pyrite-type ruthenium disulfide (Pa-3, no. 205) by r²SCAN+D3 -> enthalpy of formation -0.75 eV per atom [expt.: formation enthalpy -205.9 kJ/mol, or -0.7113 eV/atom (298 K)]
cubic pyrochlore Cd2Re2O7 by vdW-DF2 -> enthalpy of formation -1.66 eV per atom